With GGA-PBEsol, we obtain for Pt2Mo-type VNi₂ (ε_biax = +3.6% in the (001) plane) a density of states within about 0.2 eV of the Fermi level of 0.959 states/eV per atom, a mean Fermi velocity of 3.211 10⁵ m/s, an energy relative to the unstrained cell of 37.34 meV/atom and a mean in-plane stress, positive in tension of 14.15 GPa.

With GGA-PBEsol, we obtain for D1a MoNi₄ ([110] axis strained uniaxially by +1.5%) a density of states within about 0.2 eV of the Fermi level of 1.012 states/eV per atom, an energy relative to the unstrained cell of 1.667 meV/atom and a uniaxial stress, positive in tension of 3.416 GPa.

Calculations on Y₄Sb₃Te (Pmm2, no. 25) with HSE yield a density of states within about 0.2 eV of the Fermi level of 0.254 states/eV per atom.

With rev-vdW-DF2, we obtain for TiSeTe (P2₁/m, no. 11) (using the HfSeTe cell parameters) a density of states within about 0.2 eV of the Fermi level of 0.485 states/eV per atom.

Calculations on ScPdCu₃Ni (R3m, no. 160) with GGA-PBEsol yield a density of states within about 0.2 eV of the Fermi level of 0.422 states/eV per atom.

With LAK, we obtain for TaW₃ (Immm, no. 71) (ε_biax = +1.5% in the (100) plane) a density of states within about 0.2 eV of the Fermi level of 0.363 states/eV per atom and a mean Fermi velocity of 7.226 10⁵ m/s.

With HSE, we obtain for YRu (Pm3̄m, no. 221) a density of states within about 0.2 eV of the Fermi level of 0.488 states/eV per atom and a mean Fermi velocity of 9.156 10⁵ m/s.

With DFT-LDA, we obtain for CoIrNi₂Cu₂ (C2/m, no. 12) (using the CoIrPt₂Cu₂ cell parameters) a density of states within about 0.2 eV of the Fermi level of 1.300 states/eV per atom, a spin polarisation near the Fermi level of -51.58 % and a largest spin moment on one atom of 1.806 μB.

Calculations on Co4N (Pm-3m) (+2.25% biaxial strain in the (001) plane) with GGA-PBEsol yield a density of states within about 0.2 eV of the Fermi level of 1.336 states/eV per atom, a spin polarisation near the Fermi level of -79.91 %, a largest spin moment on one atom of 1.932 μB, an energy relative to the unstrained cell of 14.28 meV/atom and a mean in-plane stress, positive in tension of 10.37 GPa. Experiment gives Co4N (Pm-3m) an ordered moment of 1.43 μB (film, for Co, 300 K, XMCD).

With MS0, we obtain for Sr₂RhZnN (P4/mmm, no. 123) a density of states within about 0.2 eV of the Fermi level of 0.397 states/eV per atom.

Calculations on Ti₃Ru (P4/mmm, no. 123) with r²SCAN+SOC yield a density of states within about 0.2 eV of the Fermi level of 1.175 states/eV per atom and an energy relative to the Immm structure of 48.02 meV/atom.

Calculations on CeSeF (P4/nmm, no. 129) with GGA-PBEsol yield a density of states within about 0.2 eV of the Fermi level of 2.510 states/eV per atom, a spin polarisation near the Fermi level of 96.93 % and a largest spin moment on one atom of 0.911 μB.

Calculations on NbSnS₂Se₂ (P3̄m1, no. 164) with GGA-PBEsol yield a density of states within about 0.2 eV of the Fermi level of 0.372 states/eV per atom.

Calculations on BaZn₂Bi₂ (I4/mmm, no. 139) (uniaxial ε_[110] = +1.5%, ε_⊥ = 0) with revTPSS yield a density of states within about 0.2 eV of the Fermi level of 0.272 states/eV per atom.

Calculations on Mg2ZnS2Te (P3m1) (on the lattice of Mg2SnS2Te) with GGA-PBEsol yield a density of states within about 0.2 eV of the Fermi level of 0.124 states/eV per atom.

Calculations on PtNi2Sn4 (R-3m) with GGA-PBEsol yield a density of states within about 0.2 eV of the Fermi level of 0.344 states/eV per atom.

With HSE, we obtain for Ru4Au5 (I4/mmm) a density of states within about 0.2 eV of the Fermi level of 0.662 states/eV per atom.

Calculations on BaBiO₃ (Fm3̄m, no. 225) with rSCAN yield a density of states within about 0.2 eV of the Fermi level of 0.140 states/eV per atom.

Calculations on ZrS (P4/nmm) (-1% uniaxial strain along [100]) with HSE yield a density of states within about 0.2 eV of the Fermi level of 0.473 states/eV per atom and a mean Fermi velocity of 6.170 10⁵ m/s.

Calculations on Rh2NiAl4 (R-3m) (-4.5% biaxial strain in the (0001) plane, other dimensions held) with HSE yield a density of states within about 0.2 eV of the Fermi level of 0.182 states/eV per atom, an energy relative to the unstrained cell of 82.49 meV/atom and a mean in-plane stress, positive in tension of -23.09 GPa.

With GGA-PBEsol, we obtain for MnPt₇Si₂ (I4/mmm, no. 139) a density of states within about 0.2 eV of the Fermi level of 0.439 states/eV per atom, a spin polarisation near the Fermi level of 9.70 % and a largest spin moment on one atom of 3.756 μB.

Calculations on Lu₂BiO₂ (I4/mmm, no. 139) with GGA-PBEsol yield a density of states within about 0.2 eV of the Fermi level of 0.112 states/eV per atom.

With DFT-LDA, we obtain for Nb₅Se₂ (I4/mmm, no. 139) (remark: doubtful) a density of states within about 0.2 eV of the Fermi level of 0.757 states/eV per atom.

Calculations on HfPd₂In (P4/mmm, no. 123) with WC yield a density of states within about 0.2 eV of the Fermi level of 0.513 states/eV per atom and a mean Fermi velocity of 4.087 10⁵ m/s.